formula; space group; system; functional; remark; theoretical E_gap [eV]; measured
orthorhombic InGaPSb; Pmm2; (100) face, d_slab = 10.5 Å; HSE06; -; 0.98; -
Cs2SnCl2I2; I4/mmm; (100) surface, 13.8 Å film; HSE12s; -; 2.44; bulk Cs2SnCl2I2 (I4/mmm): optical gap = 2.62 eV
orthorhombic Nb5Ru6Pd; Immm; (001) face, d_slab = 12.7 Å; HSEsol; -; 0.00; -
BaMgAuSi2; F222; -; r²SCAN; -; 0.00; -
orthorhombic ordered In0.5Al0.5S; Pnma; -; LAK; -; 1.36; -
tetragonal Rh2MoO6; P42/mnm; -; HSE06; doubtful; 0.63; -
monoclinic AgOF; C2/m; (010) face, d_slab = 9.6 Å; r2SCAN+D3(BJ); -; 0.23; -
perovskite RbMnF3; Pm-3m; -; PBEsol+DMFT; not the ground state; 6.22; -
ZrNb2C3; Immm; (010) surface, 4.5 Å film; HSE12s+SOC; -; 0.00; -
monoclinic PdPtPTe3; C2/m; -; HSE06; -; 0.00; -
Mg3RhGa2; Immm; (010) surface, 8.8 Å film; WC; -; 0.00; -
tetragonal Pd4Au5; I4/mmm; (100) face, d_slab = 8.5 Å; r2SCAN+D3(BJ)-ATM; -; 0.00; -
orthorhombic Y2PtSi; Amm2; (010) face, d_slab = 4.0 Å; TASK; -; 0.35; -
M-YTaO4; -; -; DD-RSH-CAM; -; 6.76; band gap = 5.0 eV (transmittance)
monoclinic Fe3Co5Ni2; Cm; -; r²SCAN; -; 0.00; -
trigonal Sr3RuSb2O6; P-3m1; -; BLYP; -; 0.00; -
tetragonal Y3CBi; P4/mbm; (101) face, d_slab = 7.9 Å; r²SCAN; -; 0.00; -
β-SrHN; -; (010) face, d_slab = 9.7 Å; HSE06; -; 1.89; -
Sc3AuAl2; -; thin (110)-oriented layer, slab thickness of about 10 Å; HSE06; -; 0.00; -
cubic TiNiCuAl; F-43m; -; HSE06; -; 0.00; -
Sc2Se3; Pnma; -; PBEsol; doubtful: the gap is so narrow that the bands may be crossed or inverted; 0.06; Sc2Se3 (Fddd): band gap = 2.13 eV
AgH3NBr; P21/m; (010) surface, 8.9 Å film; PBEsol; -; 2.47; -
Zr6CuAs2; -; (10-10) film, about 13 Å thick (on the ordered crystal's own axes), with Ti for the outermost Zr; HSE06; -; 0.00; -
orthorhombic HfAs; Cmcm; -; HSE06; -; 0.00; -
monoclinic Sn2Te5; C2/m; (010) face, d_slab = 4.3 Å; HSE06; -; 1.61; -
CaCuO2; Cmcm; (001) surface, 3.8 Å film; HSE06; -; 1.27; bulk CaCuO2 (P4/mmm): band gap = 1.5 eV
tetragonal Na2TlPS4; I-42m; (100) face, d_slab = 10.6 Å; HISS+SOC; -; 3.40; -
monoclinic Sr2Ta2O7; C2/m; (110) face, d_slab = 16.7 Å; HSE06; -; 5.50; bulk Sr2Ta2O7 (Cmcm): band gap = 4.6 eV
ScAl2; P63/mmc; -; HSE06; -; 0.00; ScAl2 (C15 (Cu2Mg type), Fd-3m): band gap = 0 eV (a metal, no gap)
orthorhombic HfSb2; Pnnm; -; r2SCAN+SOC; -; 0.00; -
orthorhombic Cd2SnO4; -; (110) face, d_slab = 9.7 Å; HSE06; -; 1.41; -
monoclinic Mg2MoWN4; C2/m; -; GW (G0W0@r2SCAN); -; 1.38; -